DFT results

At the MS2 level, ZrTaGe2 [Pmm2] shows a calculated band gap of 0.0 eV.
According to HSEsol, Ga₂PN [P4̄m2] has a calculated band gap of 0.3 eV.
At the BLYP+D3(BJ) level, 2H-SnS₂ ((0001) in-plane biaxial strain of +1.6%, no out-of-plane cell relaxation) (remark: doubtful: it relaxed to a cell whose proportions differ from the given one's by over 8%) shows a calculated band gap of 0.5 eV. Experimentally, unstrained SnS2 (2H polytype, hexagonal layered, P-3m1) has a band gap of 2.48 eV (single crystal, 0 K, FTIR optical absorption).
At the LAK level, Ni8Ge3Si [P-6m2] shows a calculated band gap of 0.0 eV.
According to HSE06@PBE, Ge₃HfO₈ [Immm] has a calculated band gap of 3.4 eV.
At the PBE0 level, HfSi₂O₆ [C222] ((100) in-plane biaxial strain of -2.4%, no out-of-plane cell relaxation) shows a calculated band gap of 7.4 eV.
At the HSE03 level, SnGe₃Se₄ [Pm] shows a calculated band gap of 0.9 eV.
According to PW91+U, La2CoTiO6 [P4/mmm] has a calculated band gap of 0.0 eV.
According to GW (G0W0 from PBE), ScBN₂ [R3m] has a calculated band gap of 3.5 eV.
At the DFT (PBE) level, Ga2Al2Sb3As [Cm] shows a calculated band gap of 0.2 eV.
According to revPBE, gamma-Ge3N4 [Fd-3m] has a calculated band gap of 1.7 eV.
According to DFT (PBE), NbCrCN [P3m1] (+3% biaxial strain in the (11-20) plane) has a calculated band gap of 0.0 eV.